Calculated properties

At the hybrid DFT (HSE06) level, Sr2PtP2 (C2/m, #12) shows a calculated band gap with SOC of 0.00 eV.

At the hybrid DFT (HSE06) level, AgInTe2 (silver indium ditelluride) (R3m, #160) shows a calculated band gap with SOC of 0.00 eV. When AgInTe2 (I-42d) is measured, the band gap is 1.04 eV.